DFT results

HISS run on intermetallic WCu4 in I4/m finished: calculated Eg = 0.0 eV
LDA run on CuAlSe2 (copper aluminum selenide) in Pmm2 finished: calculated Eg = 0.5 eV; vs experiment: CuAlSe2 (chalcopyrite, I-42d): band gap = 2.65 eV (110 K)
r2SCAN run on ordered V3Ge0.5Sn0.5 in Pm-3, pressure: 6 GPa finished: calculated Eg = 0.0 eV
M06 run on ZrPtSSe3 in Cm finished: calculated Eg = 2.0 eV
r2SCAN run on Hg2Mg5S4Se3 in R3m, (11-20)-plane biaxial strain: +3% finished: calculated Eg = 0.4 eV
HSE06 run on Ba2Cu2Cd2S5 (barium copper cadmium sulfide) in C2/m finished: calculated Eg = 2.2 eV; vs experiment: band gap = 2.21 eV (UV-vis diffuse reflectance)
r2SCAN run on MgHg2Be2Te5 (magnesium mercury beryllium telluride) in R3m, pressure: 3 GPa finished: calculated Eg = 1.1 eV
HSE06 run on ordered Al0.5Ga0.5Br3 in Fm-3m finished: calculated Eg = 0.0 eV